Within r²SCAN, a neutral Si vacancy in 2H-SiC [P63mc] (under +1.5% of biaxial strain in the (0001) plane, 36-atom cell, C-rich) (remark: doubtful: it includes the strain energy of another functional's geometry) is found to have an energy of formation of 7.27 eV.
Within rSCAN, a (010)-oriented film of AlIn3N6Sc2 (about 10 Å thick (on the ordered crystal's own axes)) is found to have a computed band gap of 0.64 eV.
Within PBEsol, the point defect Va(Zn)^{0} (site 2 of 3) in rhombohedral MgO6Zn5 [R3] (24-atom cell) (remark: doubtful: the moment doesn't fit the electron count, so bands are partly filled on this k-mesh) is found to have a total magnetic moment per cell of 1.81 μ_B and a maximum local spin moment of 0.289 μ_B.
Within PET-OMat-S (machine-learned potential), monoclinic Pb6S3SeTe2 [P2/m] is found to have a lowest Γ-point phonon frequency excluding acoustic modes (imaginary reported as negative) of -53.19 cm⁻¹.
Within PBEsol, the point defect Hg(Al) in vanadium aluminium carbide MAX phase (1 in 8) is found to have a density of electronic states g(E) within roughly 0.4 eV on either side of the Fermi level of 0.574 states/eV per atom.
The (010) surface of SnSi5C2 [Cm] (8.9 Å film) was studied in PBE, where its density of electronic states g(E) within roughly 0.2 eV on either side of the Fermi level equals 0.245 states/eV per atom.
Within rev-vdW-DF2, the point defect C(N) (site 5 of 6) in monoclinic AlBN2 [Cm] (1 in 18) (remark: doubtful) is found to have a total magnetic moment per cell of 1 μ_B.
the tetragonal tin monophosphide (1 0 0) surface [I4mm] (5.7 Å film) was studied in PBEsol, where its density of electronic states g(E) within roughly 0.2 eV on either side of the Fermi level equals 0.694 states/eV per atom.
A 2D slab of MoS2Te2W was studied in PBE0@PBE (remark: doubtful), where its E_vac − E_VBM equals 6.34 eV.
the monoclinic Cd2Ni3Sn2 (0 0 1) surface [C2/m] (14.7 Å film) was studied in optB88-vdW, where its electron work function equals 4.17 eV.
Within PBEsol, a neutral Al vacancy in Fe3Al [Fm-3m] (32-atom cell) is found to have a density of electronic states g(E) within roughly 0.4 eV on either side of the Fermi level of 0.929 states/eV per atom, a DOS spin polarization near EF of -18.10 %, a total magnetic moment per cell of 49.09 μ_B and a maximum local spin moment of 2.361 μ_B.
Within PBE, the antifluorite dimagnesium stannide (1 1 1) surface (15.7 Å film) is found to have an E_surf of 0.44 J m-2.
Within HSE06@PBE, the cubic cadmium(II) telluride (1 1 0) surface (4.6 Å film) is found to have a conduction band minimum below the vacuum level of 3.10 eV. Experimentally, CdTe (F-43m) has an electron affinity of 4.28 eV (p-type).
orthorhombic GaZn [Fmm2] was studied in PBE, where its density of electronic states g(E) within roughly 0.4 eV on either side of the Fermi level equals 0.309 states/eV per atom.
Within optB88-vdW, AlGaAs2 [Cm] (remark: doubtful: it includes the strain energy of another functional's geometry) is found to have a ΔEf of -0.43 eV per atom.
Within HSE03, a 2D slab of trigonal GaInSe2 [P-3m1] (1 layer) (remark: doubtful) is found to have an E_vac − E_VBM of 6.39 eV.
Within rSCAN, the α-gallium sesquioxide (0001) surface [R-3c] (13.5 Å film) is found to have a conduction band minimum below the vacuum level of 3.86 eV. In the lab, Ga2O3 (β) shows an electron affinity of 4 eV (bulk).
monoclinic PtSe4Sn [C2/m] was studied in optB88-vdW, where its computed band gap equals 0.00 eV.
Within PBE+D3(BJ), monoclinic Se4TiZr [P2/m] is found to have a lattice parameter a of 5.928 angstrom, a lattice parameter b of 3.613 angstrom, a c of 6.265 angstrom, a mass density of 5.630 g/cm^3, an average nearest-neighbor distance of 2.586 angstrom and a β (conventional cell) of 90.07 deg.
Within HSE06, the rhombohedral AlInP2 (11-20) surface [R3m] (6.0 Å film) is found to have a computed minimum direct band gap of 1.369 eV. In the lab, Al0.5In0.5P (alloy, F-43m) shows a smallest direct gap of 2.69 eV (film, 5 K).
Within PBE, orthorhombic CuNi2Sn [Ama2] is found to have a ΔEf of -0.07 eV per atom.
In substituting for Sn in SrLiSn [P63/mmc] (25% In) was studied in PBEsol, where its density of electronic states g(E) within roughly 0.4 eV on either side of the Fermi level equals 0.297 states/eV per atom.
Within PET-OMat-S (machine-learned potential), the point defect N(Se) (site 1 of 3) in trigonal MoSSe3W [P3m1] (1 in 12) (remark: doubtful: it includes the strain energy of another functional's geometry) is found to have an energy of substitution of 1.44 eV.
The point defect Va(Ti)^{0} (site 1 of 3) in orthorhombic Ba2O9SrTi3 [Amm2] (30-atom cell, from the pure elements) was studied in r²SCAN (remark: doubtful: it includes the strain energy of another functional's geometry), where its energy of formation equals 15.97 eV.
Within HSE06@PBE, monoclinic Mo2S6W [Cm] is found to have a computed minimum direct band gap of 1.801 eV.
the orthorhombic GeHgSe2 (1 0 0) surface [Pmn2_1] (3.9 Å film) was studied in PBEsol, where its conduction band minimum below the vacuum level equals 5.28 eV.
Within PBEsol, orthorhombic Ag11Sb4Zn [Fmm2] is found to have a lattice parameter a of 9.180 angstrom, a lattice parameter b of 12.87 angstrom and a c of 10.20 angstrom.
the MnP-type palladium monosilicide (1 0 0) surface [Pnma] (13.9 Å film) was studied in WC, where its density of electronic states g(E) within roughly 0.2 eV on either side of the Fermi level equals 0.380 states/eV per atom.
the orthorhombic Ge3Si2Sn (0 1 0) surface [Imm2] (6.1 Å film, hydrogen-capped) was studied in HSE06@PBE, where its computed minimum direct band gap equals 1.685 eV.
Within r²SCAN, the (10-10) surface of Li2HfF6 [P-31m] (4.3 Å film) is found to have a conduction band minimum below the vacuum level of 0.84 eV.
orthorhombic AgCuGa4Li2S8 [Amm2] was studied in SevenNet-0 (machine-learned potential), where its volume per atom equals 20.3 A^3/atom.
Within r²SCAN, monoclinic Cu3Ni3Sn2 [Pm] is found to have a lattice parameter a of 4.600 angstrom, a lattice parameter b of 4.284 angstrom, a c of 5.349 angstrom and a β (conventional cell) of 90.69 deg.